With DFT-LDA, we obtain for Pb2BiNbO6 (I4/m, No. 87) a calculated lowest direct band-gap energy E_dir of 1.655 eV.
Calculations on TaNbO5 (Cmcm) (at 4 GPa) with rSCAN yield an average volume per atom of 18.0 Å^3/atom.
Measurements on Sn3N4 (γ, spinel, Fd-3m) find a density of 7.42 g/cm³. Calculations on Sn3N4 (tin nitride) (P31c, No. 159) with GGA-PBEsol yield a density of 5.788 g/cc, a mean nearest-neighbour (NN) spacing of 2.030 Å, a unit-cell parameter a of 9.106 Å, a length of lattice vector c of 6.587 Å and a mean Sn-site bond distance (CN = 4) of 2.041 Å.
Calculations on BaI2 (barium iodide) (Pnma, No. 62) with GGA-PBEsol yield a static relative permittivity of 11.8.
With r2SCAN meta-GGA, we obtain for PtHg2GaPb2 (R-3m, No. 166) (applied [0001]–[11-20] shear of +4.5%) an electronic DOS in a window of about ±0.2 eV centered on the Fermi energy of 0.362 states/eV per atom.
With PBE+U, we obtain for NiSnP2O8 (Pmc2_1, No. 26) an average volume per atom of 12.1 Å^3/atom.
With GGA-PBEsol, we obtain for CuAsSe2 (R3m, No. 160) (cell parameters taken from CuPSe2) (remark: doubtful: the gap is so narrow that the bands may be crossed or inverted) a calculated electronic band gap of 0.08 eV.
Experimentally, unstrained Fe (Im-3m) has a band gap of 0 eV (a metal, no gap). With DFT-LDA, we obtain for ferrite (iron) (biaxial ε∥ = +1%, (001) plane) a calculated electronic band gap of 0.00 eV.
Calculations on CdZnO2 (R-3m) (on the lattice of MgZnO2) with DFT-LDA yield a calculated lowest direct band-gap energy E_dir of 0.408 eV.
Calculations on low quartz (silica) with rVV10 yield a ΔE relative to P63/mmc of -49.22 meV atom⁻¹.
With r2SCAN meta-GGA, we obtain for Sr2HfTiO6 (Pmm2) a unit-cell parameter a of 4.026 Å, a unit-cell parameter b of 7.971 Å, a length of lattice vector c of 4.057 Å, a density of 6.346 g/cc, a mean nearest-neighbour (NN) spacing of 2.103 Å and a minimum first-shell coordination distance d_min of Ti of 1.856 Å.
With Stillinger-Weber (force field), we obtain for ordered Cd0.5Zn0.5S (Ima2, No. 46) a total-energy difference E − E(ordered P-4m2) of 4.357 meV atom⁻¹.
Experimentally, unstrained NiSi (Pnma) has a volume of 12.15 Å³/atom (diffraction). Calculations on NiSi (nickel monosilicide) (Pmmn, No. 59) (-1.5% axial strain in the [001] direction) with MS2 yield an average volume per atom of 11.2 Å^3/atom.
Calculations on CsCl-type ruthenium monosilicide (Pm-3m, No. 221) (-3% axial strain in the [110] direction) with r2SCAN meta-GGA yield a lowest zone-centre optic mode frequency (negative when imaginary) of 186.4 cm-1.
When GeO2 (P42/mnm) is measured, the band gap is 4.68 eV (rutile, 10 K, optical absorption). Calculations on tetragonal germania with HSEsol yield a calculated electronic band gap of 3.46 eV.
With GGA-PBEsol, we obtain for Co2NCl (P3m1, No. 156) (cell parameters taken from Co2NBr) (remark: doubtful) a calculated electronic band gap of 0.00 eV.
With GGA-PBE, we obtain for NiZnO2 (P1, No. 1) (remark: doubtful: the gap is so narrow that the bands may be inverted) an average electron effective mass of 0.26 m₀.
Experimentally, Ni (Fm-3m) has a shear modulus of 76 GPa (typical value), a Young's modulus of 200 GPa (fcc) and a C11 of 247 GPa (fcc, 300 K). With GGA-PBE, we obtain for Ni (nickel) an electronic DOS in a window of about ±0.2 eV centered on the Fermi energy of 1.694 states/eV per atom, an average Fermi velocity of 2.759 10⁵ m/s, a spin polarization around the Fermi energy of -79.48 %, a GH of 93.30 GPa, a Young's modulus (Voigt–Reuss–Hill average) of 241.8 GPa and a c11 of 274.4 GPa.
Calculations on ordered Sc0.5Al0.5N (R-3m, No. 166) with SevenNet-l3i5 (machine-learned potential) yield a ΔEf of -1.52 eV/atom.
Calculations on RhCo (P-3m1) with GGA-PBEsol yield a net magnetic moment μ of 0.00 μ_B/atom.
Calculations on TaSi5C2Ge4 (Pm, No. 6) with PET-MAD-S 1.6 (machine-learned potential) yield an average volume per atom of 16.3 Å^3/atom.
Calculations on Zn2SSe (P-4m2) (+0.5% biaxial strain in the (001) plane) with GLLB-SC yield a directional harmonic mean hole mass ⟨1/mh*⟩⁻¹ of 0.333 m₀.
With GGA-PBE, we obtain for ordered W0.5Mo0.5N (P3m1, No. 156) a ΔEf of -0.30 eV/atom.
With GGA-PBEsol, we obtain for Li2TaSbO6 (R-3, No. 148) a calculated lowest direct band-gap energy E_dir of 3.229 eV.
With SevenNet-0 (machine-learned potential), we obtain for PtNi3GeSi3 (Pm, No. 6) an average volume per atom of 13.4 Å^3/atom.
Calculations on LaAs (P63/mmc) (started as wurtzite) with HSE06 hybrid DFT (remark: doubtful: the step to a band edge, which was taken from another method's bands, may not hold here) yield a calculated lowest direct band-gap energy E_dir of 0.795 eV.
With DFT-LDA, we obtain for a sheet of ordered GeS0.5Se0.5 a directional harmonic mean hole mass ⟨1/mh*⟩⁻¹ of 0.317 m₀.
Calculations on TiSiP2I2 (Pm, No. 6) with r2SCAN meta-GGA (remark: doubtful: it includes the strain energy of another functional's geometry) yield a ΔEf of -0.41 eV/atom.
Calculations on LiPb (P4/mmm, No. 123) with GGA-PBEsol yield a density of 8.218 g/cc, a mean nearest-neighbour (NN) spacing of 3.041 Å and a mean Pb-site bond distance (CN = 12) of 3.186 Å.
Calculations on Al6P2AsSb3 (Pmm2, No. 25) with PBE+D4 yield a directional harmonic mean hole mass ⟨1/mh*⟩⁻¹ of 0.245 m₀.
With GGA-PBEsol, we obtain for Sc3Al2InN6 (P1) (P1 order) an average electron effective mass of 0.49 m₀.
With PET-MAD-S 1.6 (machine-learned potential), we obtain for InGaAlSb3 (P3m1, No. 156) (remark: without LO-TO splitting) an ω_max(Γ) of 320 cm-1.